Computed values

trigonal Zn2MgSeTe2 [P3m1, No. 156], ε_[0001] = +3.6%, uniaxial by HSE → calculated band gap 1.39 eV
AgPbCl3 [Pm] by HISS → calculated band gap 4.42 eV
cubic ZnSc2Mg [Fm-3m, No. 225] by DFT-LDA → calculated band gap 0.00 eV
cubic perovskite TaKO3, ε_[111] = +2%, uniaxial by HSE → calculated band gap 3.44 eV [lab value: unstrained TaKO3 (cubic perovskite, Pm-3m): band gap 3.62 eV (286 K, second of two analyses of same data, Faraday effect)]
tetragonal CdScLaZn [I-4m2, No. 119], using the MgLaScCd cell parameters by HSE → calculated band gap 0.00 eV
rhombohedral TiBi2PbO6 [R3, No. 146] by B3PW91 → calculated band gap 3.64 eV
monoclinic Al2CuTa3 [P2/m, No. 10] by HSE → calculated band gap 0.00 eV
rhombohedral CuNa5Sb2 [R-3m, No. 166] by r²SCAN+D3(BJ) → calculated band gap 0.71 eV
rhombohedral YLiS2 [R-3m, No. 166] by GGA-PBEsol → calculated band gap 1.74 eV
triclinic Cd2SiGePSbAs2 [P1, No. 1] by HSE12s → calculated band gap 1.01 eV
monoclinic Cd2ZnMgTe4 [Cm, No. 8], (010)-plane biaxial strain: -3% by GW (G0W0 from r²SCAN) → calculated band gap 2.15 eV
Cd4Zn2Se5Te [P3m1], at 1.5 GPa by HISS+SOC → calculated band gap 0.78 eV
tetragonal CoFe2Si [I-4m2, No. 119] by PBEsol+DMFT → calculated band gap 0.00 eV
monoclinic La4N2O3 [C2/m, No. 12] by DD-RSH-CAM → calculated band gap 3.17 eV
BaSrCrTaO6 [F-43m], at 2 GPa by HSE12 (remark: not the ground state) → calculated band gap 4.46 eV
monoclinic Hg2Te2Se3S [Cm, No. 8], (001) biaxial strain, ε_∥ = +1.5%, ε_⊥ = 0 by HSE06+D3(BJ) → calculated band gap 0.86 eV
3R-NbSe2 [R3m, No. 160], ε_[11-20] = -1%, uniaxial by DFT-LDA → calculated band gap 0.00 eV [lab value: unstrained NbSe2 (P63/mmc): band gap 0 eV (a metal, no gap)]
ScB4N5 [I-4m2], on the lattice of AlB4N5 by HSE → calculated band gap 1.22 eV
cubic MgTe [F-43m, No. 216] by HSE → calculated band gap 3.27 eV [lab value: band gap 3.6 eV]
rhombohedral Al4AuCaGe2 [R-3m, No. 166] by r²SCAN+rVV10+SOC → calculated band gap 0.00 eV
trigonal AlB3P2As2 [P3m1, No. 156], (0001)-plane biaxial strain: +1% by MN15-L → calculated band gap 0.00 eV
triclinic Zn3MgCd2Te6 [P1, No. 1] by HSE → calculated band gap 2.12 eV
LaGe2NbO8 [I-4m2] by HSE → calculated band gap 3.97 eV
rhombohedral Zn3Al [R-3m, No. 166], (0001)-plane biaxial strain: +3% by HSE → calculated band gap 0.00 eV
tetragonal Fr2AsOF5 [I4mm, No. 107] by HSE → calculated band gap 5.15 eV
orthorhombic SnLi2Se3 [Imm2, No. 44] by HSE → calculated band gap 1.92 eV
hexagonal Sr3BSbO3 [P63/mmc, No. 194] by r²SCAN0+SOC → calculated band gap 3.61 eV
ferroelectric orthorhombic HfO2 by HSE → calculated band gap 6.08 eV [lab value: HfO2 (phase not stated): band gap 5.8 eV]
Zr3C2 [C2/m], on the lattice of Ti3C2 by SCAN → calculated band gap 0.00 eV
BaAsF [Cmcm], +2% biaxial strain in the (001) plane, other dimensions held by HSEsol+SOC → calculated band gap 0.00 eV
rhombohedral LaFeO3 [R-3c], -2% uniaxial strain along [0001] by r²SCAN+rVV10 → calculated band gap 0.00 eV
Zn5Cu4 [I4/mmm], at 12 GPa by r²SCAN+D3(BJ) → calculated band gap 0.00 eV